First-principles data

formula & symmetry & functional & volume per atom [Å3/atom] & observed \\
\hline
ZrGa$_2$ & Imma, no. 74 & DFT-r2SCAN & 17.4 & ZrGa2 (Cmmm): volume = 17.69 Å³/atom (diffraction) \\
LiLuO2 & Pnma & DFT-r2SCAN & 11.8 & - \\
Ba$_4$NTe$_2$Cl & P4mm, no. 99 & r²SCAN+rVV10 & 37.0 & - \\
LaNiSi & P4/nmm, no. 129 & r²SCAN+rVV10 & 19.8 & - \\
GdNiSb$_2$ & P4/nmm, no. 129 & DFT-r2SCAN & 22.6 & - \\
Y$_3$Zr$_7$Si$_6$ & Pm, no. 6 & DFT-r2SCAN & 20.7 & - \\
BaIn$_2$O$_4$ & P2$_1$/m, no. 11 & DFT-r2SCAN & 16.4 & BaIn2O4 (P21/c): volume = 14.68 Å³/atom (diffraction) \\
NdNiAl & P-62m & DFT-PBEsol & 18.7 & - \\
PbBiReO$_7$ & R$\bar{3}$, no. 148 & r²SCAN+rVV10 & 16.2 & - \\
Li2CN2 & I4/mmm & r²SCAN+rVV10 & 11.5 & volume = 11.78 Å³/atom (diffraction) \\
β-vanadium pentoxide & - & r²SCAN+rVV10 & 11.1 & V2O5 (Pmmn): volume = 12.80 Å³/atom (292 K, diffraction) \\
gallium dichloride (GaCl$_2$) & Pnna, no. 52 & DFT-r2SCAN & 27.7 & volume = 27.92 Å³/atom (diffraction) \\
La$_2$Pr$_2$O$_4$Se$_3$ & Amm2, no. 38 & DFT-HSE06 & 20.8 & - \\
KLiS & P4/nmm, no. 129 & r²SCAN+rVV10 & 21.1 & - \\
NaLiPtSn & F$\bar{4}$3m, no. 216 & DFT-r2SCAN & 17.6 & - \\
Nb$_2$Mo$_2$O$_{11}$ & Imm2, no. 44 & r²SCAN+rVV10 & 13.1 & - \\